- LiO (P-62m), at 3 GPa: r2SCAN meta-GGA a-axis lattice constant 5.235 Å, unit cell dimension c 3.919 Å, density 2.457 g/cm3, average nearest-neighbor distance ⟨dNN⟩ 1.756 Å, smallest first-neighbour distance of oxygen 1.507 Å, longest O–neighbour distance in the first coordination sphere 1.519 Å; vs lab value: LiO (P63/mmc) at ambient pressure: density 2.31 g/cm³
- ZnTe, at 4 GPa: WC atomic volume 25.9 Å³ per atom; vs lab value: ZnTe (F-43m) at ambient pressure: volume 28.08 Å³/atom (diffraction)
- Sr3AsBr3 (Pm-3m): r2SCAN meta-GGA computed smallest valence-to-conduction band gap at the same k-point 1.878 eV
- trigonal Pb4CdSnTe6 (P-3m1): DFT (PBEsol) mh* (harmonic average over directions) 0.146 m0, Voigt–Reuss–Hill shear modulus 21.09 GPa, isotropic Young's modulus in the Voigt–Reuss–Hill (VRH) scheme 55.03 GPa, single-crystal elastic constant C11 73.50 GPa, single-crystal elastic constant C12 30.58 GPa
- tetragonal BeCd4Te5 (I-4): PET-OMat-S (machine-learned potential) atomic volume 33.0 Å³ per atom
- rhombohedral ScWN3 (R3c): SevenNet-0 (machine-learned potential) atomic volume 11.6 Å³ per atom
- cubic spinel Zn2GeO4 (Fd-3m): r2SCAN meta-GGA mean high-frequency relative permittivity 4.123, n∞ (orientational average) 2.031, Δn (ne − no) 0.000; vs lab value: Zn2GeO4 (R-3): refractive index 1.802 (at 589 nm, greatest principal value)
- omega-Fe: HSE06 hybrid DFT atomic volume 13.0 Å³ per atom; vs lab value: Fe (Im-3m): volume 11.78 Å³/atom (diffraction)
- tetragonal VAgGa2 (P4/mmm): rMS-RPBEl formation enthalpy -0.14 eV/atom
- Zr3TiS8 (R-3m): HISS+SOC computed bandgap energy 1.63 eV
- tetragonal MgLu3Y2 (P4/mmm): DFT (PBEsol) frequency of the lowest Γ-point optical mode (negative values denote imaginary frequencies) 46.13 cm-1
- trigonal Ba2NiPdO6 (P-3m1): DSH computed bandgap energy 4.47 eV
- cubic TaV4W (F-43m): DFT (PBEsol) density of states within about 0.2 eV of the Fermi energy 0.374 states/eV per atom, Voigt–Reuss–Hill shear modulus 93.13 GPa, isotropic Young's modulus in the Voigt–Reuss–Hill (VRH) scheme 246.6 GPa, single-crystal elastic constant C11 357.4 GPa, single-crystal elastic constant C12 171.8 GPa, single-crystal elastic constant C44 93.37 GPa
- rhombohedral Ga2AlBP4 (R3m), -2.25% isotropic strain within the (11-20) plane: r2SCAN meta-GGA atomic volume 17.6 Å³ per atom
- chalcopyrite ZnGeAs2 (I-42d), +1.2% isotropic strain within the (110) plane: r2SCAN meta-GGA strain perpendicular to the (110) plane -0.615 %
- tetragonal CaAgBiO4 (I-4): DFT (PBEsol) (remark: without LO-TO splitting) highest-frequency Γ mode without LO–TO splitting 590 cm-1
- famatinite-type Cu3AsSe4, +0.8% [001] uniaxial strain: OFR2 atomic volume 21.1 Å³ per atom
- tetragonal Ti3Mn2Fe (P4/mmm): DFT (PBEsol) density of states within about 0.4 eV of the Fermi energy 0.912 states/eV per atom, spin polarization near the Fermi level -27.97 %, largest local spin magnetic moment μ_spin 0.700 μ_B
- CaPdSb2O6 (R3): r2SCAN meta-GGA (remark: doubtful: this method may have relaxed the cell to another structure than the given one) frequency of the lowest Γ-point optical mode (negative values denote imaginary frequencies) 44.22 cm-1, mean high-frequency relative permittivity 5.303
- Ta2WTi2C5 (P3m1): optB88-vdW density of states within about 0.2 eV of the Fermi energy 0.586 states/eV per atom
- tetragonal ordered Sr2Sb0.5As0.5 (P4/mmm): r2SCAN+SOC computed bandgap energy 0.00 eV
- triclinic TiNbSi4 (P-1): WC (remark: doubtful: it includes the strain energy of another functional's geometry) enthalpy of mixing ΔH_mix from the Cmcm end members NbSi2 and TiSi2 4.333 meV atom⁻¹
- tetragonal La2GeMoO8 (I-4), +2.4% isotropic strain within the (001) plane: HSE06 hybrid DFT computed smallest valence-to-conduction band gap at the same k-point 4.040 eV
- monoclinic In4BP3Sb2 (Cm): r2SCAN+rVV10 (remark: doubtful: the gap is so narrow that the bands may be inverted) me* 0.24 m0
- orthorhombic CoCuAu8 (Cmmm): r2SCAN meta-GGA (remark: not the ground state) computed bandgap energy 0.00 eV
- orthorhombic Si6Sn2CGe3 (Fmm2): HSE12s atomic volume 21.5 Å³ per atom
- SrPtAl (P-62m): DFT (PBEsol) resistivity ρ at 300 K 49.6 μΩ·cm
- rhombohedral LaRhF6 (R-3): SevenNet-0 (machine-learned potential) single-crystal elastic constant C44 21.03 GPa, Poisson's ratio (Hill) 0.161, polycrystalline P-wave velocity 2.664 km/s, aggregate shear-wave velocity VS 1.693 km/s, Debye temperature from elastic constants 216.2 K
- cubic Cs2SiH6 (Fm-3m): MACE-MPA-0 (machine-learned potential) polycrystalline P-wave velocity 3.165 km/s, aggregate shear-wave velocity VS 1.486 km/s, Debye temperature from elastic constants 191.0 K
- tetragonal KO4Cl (I-42m): MS2 atomic volume 17.2 Å³ per atom; vs lab value: KO4Cl (Pnma): volume 14.80 Å³/atom (120 K, diffraction)
- monoclinic Sr2H4SeS3 (Cm): rVV10 atomic volume 22.4 Å³ per atom
- cubic LiScIrSb (F-43m): r2SCAN meta-GGA a-axis lattice constant 6.421 Å, density 9.180 g/cm3, average nearest-neighbor distance ⟨dNN⟩ 2.780 Å